DFT results

Sr6GeAsN2 (Pmn21, orthorhombic)
functional: r²SCAN
remark: the magnetic order is undecided
net magnetic moment μ: 0.04 μB per atom

MoSeCl (F-43m)
functional: r2SCAN+rVV10
calculated band gap Eg: 0.99 eV

ScTiO3 (Pnma), (012) surface
functional: r²SCAN
vacuum work function: 3.19 eV

AlMn2BiPbO8 (C2/m, monoclinic)
functional: r2SCAN+U+rVV10
theoretical density: 6.98 g/cm³
energy above the convex hull of competing phases: 42 meV/atom

SnHPO3 (P-1)
functional: r²SCAN
average volume per atom: 18.5 Å^3/atom
experimental value: SnHPO3 (Cc): volume = 14.62 Å³/atom (295 K, diffraction)

Cu8Tb3KSi8 (P4/mmm, tetragonal)
functional: r²SCAN
bulk modulus B: 110 GPa

BaNd2Ir2H12Te (C2/m), (10-1) surface
functional: r²SCAN
surface energy: 0.50 J/m^2

InTaO3 (Pm-3m)
functional: r²SCAN
bulk modulus B: 206 GPa

SrSiC3 (P6/mmm, hexagonal), O at infinite dilution
functional: r²SCAN
enthalpy of solution of O substituting for C: 1.93 eV
solution energy of O on the C site at saturation: 7.37 eV
relaxation volume of O on the C site: 4.5 Å^3

Mn9Pd10Ge8 (R3)
functional: r²SCAN
ΔHf: -0.40 eV atom⁻¹

Nb7C6 (R-3m, rhombohedral)
functional: r²SCAN
bulk modulus B: 285 GPa

SnIn2ZnSb4 (I-42m, tetragonal)
functional: HSE
calculated band gap Eg: 0.41 eV

Cs3Mg3CH3Br8 (Ama2, orthorhombic)
functional: r2SCAN+rVV10
net magnetic moment μ: 0.00 μB per atom

MoZr7B16 (P6/mmm, hexagonal)
functional: r²SCAN
calculated band gap Eg: 0.00 eV

MgB2C2 (P-31m, trigonal)
functional: GGA-PBEsol
bulk modulus B: 156 GPa

AlGaZnLi2S5 (C2, monoclinic)
functional: r2SCAN+rVV10
bulk modulus B: 56 GPa